Simulation summary

r2SCAN0 predicts that Na2Ti6O13 [C2/m] has a unit-cell parameter a of 15.028 Å, a unit-cell edge length b of 3.705 Å, a length of lattice vector c of 9.132 Å and an angle between the a and c axes of 98.95 °.
r2SCAN-L gives Cl2Hg [Pnma, orthorhombic] a unit-cell parameter a of 12.913 Å, a unit-cell edge length b of 6.031 Å and a length of lattice vector c of 4.348 Å. As measured, Cl2Hg (Pnma) has a = 12.776, b = 5.986, c = 4.333 Å (on the paper's own axes).
MS2 gives B11Li6O22Rb5 [C2, monoclinic] an E_f of -2.38 eV per atom.
PET-OMat (a learned potential that was trained on PBE), at its own relaxed structure and not DFT's predicts that α-P4S3 [Pnma] has a V/N of 32.9 A^3/atom. When it is measured, the volume is 24.29 Å³/atom (diffraction).
PBEsol predicts that C15 Ir2Y has a V/N of 17.5 A^3/atom. When Ir2Y (Fd-3m) is measured, the volume is 17.75 Å³/atom (diffraction).
SCAN gives HK [Fm-3m, cubic] a unit-cell parameter a of 5.626 Å. In experiments on it, a = 5.7 Å (B1).
r2SCAN predicts that rutile TiO2 [P42/mnm] has a second-order elastic constant C33 of 517 GPa, a second-order elastic constant C44 of 128 GPa and a second-order elastic constant C66 of 237 GPa. Measurements on it find a C33 of 484 GPa (single crystal, 300 K), a C44 of 124.43 GPa (rutile, single crystal, 298 K) and a C66 of 194 GPa (rutile, single crystal, 293 K).
LDA gives Cs2HgSe8Sn3 [P212121, orthorhombic] a unit-cell parameter a of 7.795 Å, a unit-cell edge length b of 12.151 Å and a length of lattice vector c of 18.151 Å. Experimentally, it has a = 7.92, b = 12.666, c = 18.538 Å (293 K, diffraction, on the paper's own axes).
r2SCAN predicts that rock-salt CsF has a low-frequency dielectric constant of 8.2. When it is measured, the static permittivity is 8.08 (293 K).
r2SCAN+rVV10 gives Ba2O18Te3V4 [C2/c, monoclinic] a unit-cell parameter a of 19.708 Å, a unit-cell edge length b of 5.555 Å, a length of lattice vector c of 14.735 Å and an angle between the a and c axes of 98.94 °.
r2SCAN-L gives rock-salt AsPr a V/N of 28.2 A^3/atom. Experimentally, it has a volume of 26.96 Å³/atom (diffraction).
MS2 predicts that AlB2-type B2Zr has a bulk modulus B0 of 249 GPa. When B2Zr (P6/mmm) is measured, the bulk modulus is 215 GPa (AlB2 type).
BLYP predicts that CdCsGdSe3 [Cmcm, orthorhombic] has a site-resolved spin magnetic moment of Gd of 6.88 μB.
RPBE gives cubic FeO4V2 a unit-cell parameter a of 8.496 Å. In experiments on it, a = 8.454 Å (cubic spinel, 298 K).
revPBE+D3 predicts that D03 Fe3Ga [Fm-3m] has a site-resolved spin magnetic moment of Fe of 2.41 μB. Experimentally, Fe3Ga (Fm-3m) has an ordered moment of 2.5 μB (for Fe).
OFR2 predicts that beta-Ag8Se6Sn has an E_f of -0.16 eV per atom. Experiment gives it a formation enthalpy of -320.4 kJ/mol (298 K, EMF).
revTPSS, Reuss's bound, as under hydrostatic pressure predicts that NbSe3 [P21/m] has a bulk modulus B0 of 19 GPa.
revPBE+D3 predicts that diamond-cubic Ge [Fd-3m] has a bulk modulus B0 of 65 GPa. Experiment gives Ge (Fd-3m) a bulk modulus of 75 GPa (diamond, 300 K).
evGW0 predicts that B3Ca5FO9 [Cm, monoclinic] (single point on the r2SCAN geometry) has a theoretical minimum vertical gap between the valence and conduction bands of 7.70 eV.
DD-RSH-CAM with spin-orbit coupling predicts that AlInP2 [I-42d, tetragonal] (single point on the r2SCAN geometry) has a theoretical energy band gap of 2.45 eV. In the lab, In0.5Al0.5P (zincblende random alloy, F-43m) shows a smallest direct gap of 2.6 eV (film, low-temperature optical absorption).
r2SCAN0 predicts that Ba5Ta4O15 [P-3m1] has a V/N of 14.2 A^3/atom. In the lab, it shows a volume of 14.23 Å³/atom (diffraction).
vdW-DF3-opt2 predicts that calcite-type CCoO3 has a bulk modulus B0 of 131 GPa. As measured, CCoO3 (R-3c) has a bulk modulus of 125 GPa.
BEEF-vdW gives 2-MnP4 an E_f of -0.34 eV per atom.
PBE0 gives layered LiCoO2 [R-3m] (on the r2SCAN+U structure) a theoretical minimum vertical gap between the valence and conduction bands of 5.09 eV.